First-principles data

| crystal | space group | case | theory | remark | result | experiment |
|---|---|---|---|---|---|---|
| delafossite LaCuO2 | R-3m | +0.8% biaxial strain in the (10-10) plane | HSE | - | CBM effective mass 0.71 m0 | - |
| Tl4Rh3 | R-3m, no. 166 | - | DFT-LDA | - | ΔHf 0.04 eV atom⁻¹ | - |
| MoZr4N5 | R-3m, no. 166 | - | WC | - | DOS within ~0.2 eV of EF 0.457 states/eV per atom | - |
| BaSeP2O8 | C2/m, no. 12 | - | HSE | - | volume 14.0 Å3/atom | - |
| Ni2Np | R-3m, no. 166 | - | DFT-LDA | - | ΔHf -0.02 eV atom⁻¹ | - |
| GaMn3 | Pm-3m, no. 221 | - | GGA-PBEsol | - | DOS within ~0.2 eV of EF 1.389 states/eV per atom; avg. Fermi velocity vF 2.037 10⁵ m/s; degree of spin polarisation around EF 49.90 %; largest local spin magnetic moment μ_spin 1.437 μB | GaMn3 (D0_22, I4/mmm): ordered moment = 3.29 μB (for Mn, 2b site, total magnitude, tilted 21 deg from c-axis, neutron diffraction) |
| Be4NaAs3 | P4/mmm, no. 123 | - | sX-LDA | - | calculated bandgap 0.48 eV | - |
| Cu8AuPd5 | Amm2, no. 38 | - | v2-sregTM | - | DOS within ~0.4 eV of EF 0.416 states/eV per atom | - |
| PbP2O6F2 | P-3, no. 147 | - | DD-r²SCANH | - | calculated smallest direct gap 6.599 eV | - |
| Al7PAs2Sb4 | R3m, no. 160 | - | r²SCAN+D4 | - | CBM effective mass 0.18 m0 | - |
| BaSrGe4O6 | Amm2 | - | optB88-vdW | doubtful: it includes the strain energy of another functional's geometry | ΔHf -2.01 eV atom⁻¹ | - |
| Bi3InS6 | R3m | at 0.5 GPa | r²SCAN+D3(BJ) | - | calculated smallest direct gap 1.134 eV | - |
| PtVNb2 | P4_2/mmc, no. 131 | spins alternating (001) planes | r²SCAN | doubtful: it includes the strain energy of another functional's geometry | energy relative to the solution obtained from ferromagnetic initial spins -93.05 meV per V atom | - |
| ordered In0.2Ga0.2Al0.6Sb | Cm, no. 8 | - | DFT-LDA | doubtful: it includes the strain energy of another functional's geometry | ΔHf -0.13 eV atom⁻¹ | - |
| NbAuGa | P-6m2 | - | PET-MAD-S 1.6 (machine-learned potential) | - | single-crystal elastic constant C44 74.24 GPa; highest phonon frequency at q = 0 for the cell used in the calculation 217.8 cm^-1; polycrystalline Poisson's ratio ν (Hill average) 0.347; speed of sound (longitudinal, polycrystalline) 4.558 km/s; S-wave velocity of the polycrystalline material 2.205 km/s; Debye characteristic temperature from elastic data 288.4 K | - |
| ordered SnTe0.25S1.75 | P3m1, no. 156 | +3% biaxial strain in the (0001) plane | rVV10 | without LO-TO splitting | highest phonon wavenumber at q = 0 (without LO–TO splitting) 275 cm^-1 | - |
| C6H16Cu2N2O12 | P-1, no. 2 | at 0.5 GPa | rVV10 | - | lowest zone-center optical phonon frequency (negative if imaginary) 41.25 cm^-1 | - |
| BiBa2Li2Sb | Imma, no. 74 | +1% biaxial strain in the (001) plane | r²SCAN | - | volume 32.3 Å3/atom | - |
| wurtzite ZnTe | P63mc | -1.5% biaxial strain in the (11-20) plane | PBEsol+D3 | - | calculated bandgap 1.51 eV | ZnTe (P63mc): band gap = 2.3 eV (nanostructure, micro-photoluminescence of single nanowires at room temperature) |
| ordered ScTa0.5Nb0.5O4 | Pnc2, no. 30 | +1.2% biaxial strain in the (001) plane | GGA-PBEsol | - | hole effective mass (harmonic mean over directions) 2.000 m0; E_strained − E_unstrained 3.273 meV atom⁻¹; half-trace of the in-plane stress tensor (compression negative) 4.070 GPa | - |
| GdNbO4 | C2/c | +1% biaxial strain in the (001) plane | SevenNet-0 (machine-learned potential) | - | volume 13.3 Å3/atom | - |
| Y3ScO6 | R-3 | +2.25% biaxial strain in the (10-10) plane | r²SCAN | - | E_strained − E_unstrained 11.18 meV atom⁻¹; half-trace of the in-plane stress tensor (compression negative) 5.745 GPa | - |
| Ni6CoMn | Pmm2, no. 25 | - | SevenNet-l3i5 (machine-learned potential) | - | lowest zone-center optical phonon frequency (negative if imaginary) 126.7 cm^-1 | - |
| Zn4FeMn | Immm, no. 71 | +3.38% shear strain between [100] and [001] | vdW-DF-cx | - | total magnetic moment per atom 0.85 Bohr magnetons per atom | - |